Simulation summary

According to HSEsol, Na3Ag2Br5 in #139 has a theoretical least direct gap of 3.94 eV, a density of 4.63 g/cm³ and an energy above competing phases of 5 meV/atom.
At the r2SCAN linear response level, RbPtIrF6 in #47 shows a Curie-Weiss temperature by linear response of -339 K.
At the r2SCAN+rVV10 level, HgPt(CN)2 in #38 shows a density of 5.75 g/cm³, an energy above competing phases of 335 meV/atom and a cohesive energy of 5.02 eV/atom.
At the r2SCAN meta-GGA level, K3La2Ta3O12 in #1 shows a net magnetic moment of 0.00 μB/atom.
At the r2SCAN meta-GGA level, Fe4CoNiIr2 in R-3m shows a net magnetic moment of 2.16 μB/atom.
According to an optimally tuned hybrid with spin-orbit coupling, Cs2Se2 in #189 has a theoretical band gap of 3.30 eV.
According to PBE+U, manganese(II) oxide in #61 has a volume of 14.6 Å³/atom. Experimentally, MnO (Fm-3m) has a volume of 10.98 Å³/atom (diffraction).
At the r2SCAN meta-GGA level, Mn5Co8Al3 in #166 (remark: the magnetic order is undecided) shows a largest atomic moment of 3.24 μB, a magnetisation of 0.26 T, a size of the spin polarisation at Fermi level of 4 % and a lead of parallel spins over the best other order of -3 meV per magnetic atom.
According to r2SCAN meta-GGA, double perovskite Ba2LuNbO6 has a formation energy of -3.41 eV/atom.
At the r2SCAN+U level, CoTiF6 in #148 shows a theoretical least direct gap of 3.06 eV.
At the DFT (PBE) level, TmTl in #221 shows a formation energy of -0.29 eV/atom.
According to DFT (PBE), Cs2MnTe2 in #72 has a net magnetic moment of 0.00 μB/atom.
According to PBEsol+DMFT at 600 K, Ba2MnSbO6 in #139 (double counting: following, kelvin: 600) has a magnetic ions' share of the states at the poorer edge of that gap of 60 %.
At the r2SCAN meta-GGA level, Mg2Pd4HgBi in #123 shows a net magnetic moment of 0.00 μB/atom.
At the r2SCAN+U level, Cu3CrF12 in #167 shows a largest atomic moment of 1.63 μB and a magnetisation of 0.46 T.
At the GW (G₀W₀@r2SCAN) level, strontium indium sulfide in #63 (start: r²SCAN) shows a theoretical band gap of 2.02 eV.
At the r2SCAN+rVV10 level, strontium iodide in #87 shows a formation energy of -1.89 eV/atom. As measured, SrI2 (Pbca) has a formation enthalpy of -562 kJ/mol (quoted from a thermochemical compilation).
At the r2SCAN+rVV10 level, RbReCl4 in #63 shows a theoretical band gap of 1.15 eV.
According to r2SCAN+U, Ni3O2(AsO4) in #2 has a volume of 10.4 Å³/atom.
According to r2SCAN meta-GGA, NpAsS in #11 has a density of 8.69 g/cm³, an energy above competing phases of -118 meV/atom, a cohesive energy of 5.04 eV/atom and a states at Fermi level of 0.10 per eV per atom.
According to DFT (PBE), trichromium silicide in #223 has a formation energy of -0.34 eV/atom. Experimentally, it has a formation enthalpy of -30 kcal/mol (298 K).
According to vdW-DF-cx, Ag2CuNbSe4 in #23 has an exfoliation energy of 22.6 meV/Å².
At the r2SCAN+U level, Co3OF4 in #44 shows a net magnetic moment of 0.00 μB/atom.
At the r2SCAN meta-GGA level, NaLi5O3 in #44 shows a volume of 9.2 Å³/atom.
According to r2SCAN meta-GGA, YNi in #221 has a density of 6.41 g/cm³, an energy above competing phases of 62 meV/atom, a cohesive energy of 4.70 eV/atom and a states at Fermi level of 0.65 per eV per atom.
At the HSE06 hybrid DFT level, Li2H2SeS in Pmc21 shows a theoretical band gap of 4.15 eV.
According to DFT (PBE), KYSn in #62 has a density of 3.80 g/cm³ and a cohesive energy of 3.09 eV/atom.
At the r2SCAN meta-GGA level, Cs2TaO2N in #63 shows a density of 6.37 g/cm³ and a cohesive energy of 5.22 eV/atom.
At the r2SCAN meta-GGA level, Ba2Ce2O5 in #46 shows a density of 5.85 g/cm³, an energy above competing phases of 69 meV/atom, a cohesive energy of 6.13 eV/atom and a states at Fermi level of 0.88 per eV per atom.
According to r2SCAN+rVV10, Ca2YF7 in #139 has a formation energy of -4.28 eV/atom.
According to r2SCAN meta-GGA, CrWO4 in Immm has a largest atomic moment of 2.35 μB, a magnetisation of 0.00 T and a lead of parallel spins over the best other order of -41 meV per magnetic atom.
At the r2SCAN meta-GGA level, Ni3Be8B in #160 shows a bulk modulus of 176 GPa.